DFT results

ordered Mg0.5Zn0.5O (P4/mmm, no. 123) | GGA-PBEsol | bulk modulus B_0 174 GPa
Mo3ZrN4 (P-6m2, no. 187) | GGA-PBEsol | bulk modulus B_0 333 GPa
WTaCuAl5 (P4/mmm, no. 123) | GGA-PBEsol | bulk modulus B_0 153 GPa
Heusler ScPd2Ga | GGA-PBEsol | bulk modulus B_0 147 GPa
ZrNi2Si2 (Fmmm, no. 69) | GGA-PBEsol | bulk modulus B_0 185 GPa
Zr3MoN4 (P-6m2) | SevenNet-0 (machine-learned potential) | bulk modulus B_0 240 GPa
Ca3NSb (Pm-3m, no. 221), -1.6% uniaxial strain along [001] | GGA-PBEsol | bulk modulus B_0 65 GPa
antifluorite Rb2Te (Fm-3m) | PET-OMAD-S (machine-learned potential) | bulk modulus B_0 12 GPa
CsCl-type TiRu | PET-OMAD-S (machine-learned potential) | bulk modulus B_0 206 GPa
CuAu-ordered GaAlAs2 (P-4m2) | GGA-PBEsol | bulk modulus B_0 71 GPa
rhombohedral Bi (R-3m), at 2 GPa | PET-OMAD-S (machine-learned potential) | bulk modulus B_0 45 GPa [measured: Bi (R-3m) at ambient pressure: bulk modulus = 33 GPa (298 K)]
Al (R-3m) | GGA-PBEsol | bulk modulus B_0 53 GPa [measured: Al (Fm-3m): bulk modulus = 75 GPa (adiabatic)]
zincblende GaAs | PET-OMAD-S (machine-learned potential) | bulk modulus B_0 64 GPa [measured: bulk modulus = 75.4 GPa (298 K, adiabatic)]
L10 PtZn, at 7.5 GPa | GGA-PBEsol | bulk modulus B_0 242 GPa
TiSi3Ru4 (Im-3m, no. 229) | PET-OMAD-S (machine-learned potential) | bulk modulus B_0 249 GPa
zincblende CdSe (F-43m, no. 216), -0.5% biaxial strain in the (001) plane | GGA-PBEsol | bulk modulus B_0 52 GPa [measured: unstrained CdSe (P63mc): bulk modulus = 53.4 GPa]
rock-salt CaS (Fm-3m), at 3 GPa | GGA-PBEsol | bulk modulus B_0 74 GPa [measured: CaS (Fm-3m): bulk modulus = 64 GPa (high-pressure equation of state)]
CaCd2As2 (P-3m1, no. 164) | PET-OMAD-S (machine-learned potential) | bulk modulus B_0 54 GPa
ZnSiN2 (R-3m, no. 166), +0.8% biaxial strain in the (0001) plane | GGA-PBEsol | bulk modulus B_0 239 GPa
Cu3Au-type Pt3Sn | GGA-PBEsol | bulk modulus B_0 231 GPa
BeHgS2 (R3m, no. 160), +2.4% uniaxial strain along [0001] | GGA-PBEsol | bulk modulus B_0 67 GPa
rocksalt BaO, at 6 GPa | GGA-PBEsol | bulk modulus B_0 105 GPa [measured: BaO (Fm-3m) at ambient pressure: bulk modulus = 72 GPa (adiabatic)]
Na2IF (P4/mmm, no. 123) | GGA-PBEsol | bulk modulus B_0 21 GPa
HfWRuC (P-6m2, no. 187) | GGA-PBEsol | bulk modulus B_0 265 GPa
TiWC (I-4m2, no. 119) | PET-OMAD-S (machine-learned potential) | bulk modulus B_0 208 GPa
argutite (GeO2) | GGA-PBEsol | bulk modulus B_0 229 GPa [measured: bulk modulus = 259 GPa (single crystal, ultrasonics)]
Ti2RuCu (P4mm, no. 99) | PET-OMAD-S (machine-learned potential) | bulk modulus B_0 158 GPa
AlBNP (R3m, no. 160) | GGA-PBEsol | bulk modulus B_0 171 GPa
Li4H3Cl (Pm-3m) | PET-OMAD-S (machine-learned potential) | bulk modulus B_0 33 GPa
wurtzite ZnSe (P63mc) | PET-OMAD-S (machine-learned potential) | bulk modulus B_0 64 GPa [measured: ZnSe (F-43m): bulk modulus = 62.4 GPa]
cubic perovskite CsCaBr3 | GGA-PBEsol | bulk modulus B_0 22 GPa
Ga2PAs (R-3m), on the lattice of Al2PAs | GGA-PBEsol | bulk modulus B_0 104 GPa